| Compound | Space group | Case | Functional | Result | expt. |
|---|---|---|---|---|---|
| D022 Ni3V | - | - | r2SCAN | energy of formation -0.22 eV/atom | - |
| γ-CuI | - | - | r2SCAN | lattice constant a 6.051 Å | a = 6.04 Å (zincblende (B3), 298 K) |
| B33 NiZr | - | - | r2SCAN+D4 | volume 16.4 Å³/atom | volume = 16.65 Å³/atom (diffraction) |
| hexagonal lutetium cobalt boride LuCo3B2 | P6/mmm, hexagonal | - | vdW-DF-cx | longitudinal speed of sound 6.44 km/s; transverse speed of sound 3.72 km/s; Debye temperature 563 K | Debye temperature = 476 K (calorimetric, specific heat) |
| tetragonal ordered In0.5Al0.5P | I-42d, tetragonal | at the r2SCAN geometry | LC-ωPBE | calculated band gap 6.63 eV | In0.5Al0.5P (zincblende random alloy, F-43m): smallest direct gap = 2.6 eV (film, low-temperature optical absorption) |
| orthorhombic indium bromide InBr | Cmcm, orthorhombic | - | HSE06 | calculated least direct gap 2.00 eV | smallest direct gap = 2.33 eV (2 K, polarised reflection) |
| titanium nitride TiN | - | - | RPBE | bulk modulus 263 GPa | bulk modulus = 292 GPa |
| filled skutterudite Fe4CeP12 | - | at the r2SCAN geometry | mTASK | calculated least direct gap 0.65 eV | band gap = 0.1 eV (filled skutterudite, NMR) |
| trigonal calcium zinc phosphide CaZn2P2 | P-3m1, trigonal | at the r2SCAN geometry | G0W0@r2SCAN | calculated band gap 1.88 eV | - |
| orthorhombic SiP | Cmc21 | on the r2SCAN+rVV10 structure | QSGW with the vertex | calculated band gap 2.12 eV | band gap = 1.71 eV |
| D0a Ni3Nb | - | - | AM05 | volume 11.9 Å³/atom | volume = 12.32 Å³/atom (diffraction) |
| rock-salt FeO | - | - | LDA | isotropic shear modulus 79.7 GPa; isotropic Young's modulus 213 GPa; isotropic Poisson's ratio 0.337; elastic constant C11 291 GPa; elastic constant C12 121 GPa; elastic constant C13 197 GPa | shear modulus = 47 GPa (wüstite, 298 K, polycrystalline average), C11 = 217 GPa (wüstite, single crystal), C12 = 121 GPa (wüstite, single crystal) |